* orthorhombic ordered CuIn0.5Ga0.5O2 in #44: r²SCAN (remark: doubtful) m_h* (harmonic average over directions) 3.082 m_0
* rhombohedral ordered Cd0.5Zn0.5Se in #160: Stillinger-Weber (force field) cell volume per atom 25 A^3/atom
* Sr3CrN3 in P63/m, at 5 GPa: GGA-PBE lattice constant a 7.574 Å, c-axis lattice parameter 5.163 Å, density 4.621 g/cm3, mean NN distance 2.109 Å [measured: Sr3CrN3 (P63/m) at ambient pressure: a = 7.724, c = 5.249 Å (single crystal, single-crystal X-ray diffraction)]
* rutile-type zirconia in #136: RPBE E_f -3.4 eV per atom [measured: ZrO2 (α, monoclinic, P21/c): formation enthalpy = -263.04 kcal/mol, or -3.8022 eV/atom (single crystal, 298.15 K)]
* HgTe in P3221, -2% biaxial strain in the (0001) plane: GGA-PBE cell volume per atom 33 A^3/atom [measured: unstrained HgTe (F-43m): volume = 33.70 Å³/atom (diffraction)]
* tetragonal ordered Mg0.5Zn0.5SnO2 in #99: LDA (remark: doubtful: it includes the strain energy of another functional's geometry) E_f -1.7 eV per atom
* tetragonal SrK2H2Br2 in #123: r2SCAN+D3(BJ) effective mass of electrons 0.75 m_0
* orthorhombic CSi9 in #44: PET-OMAD-S (machine-learned potential) cell volume per atom 18 A^3/atom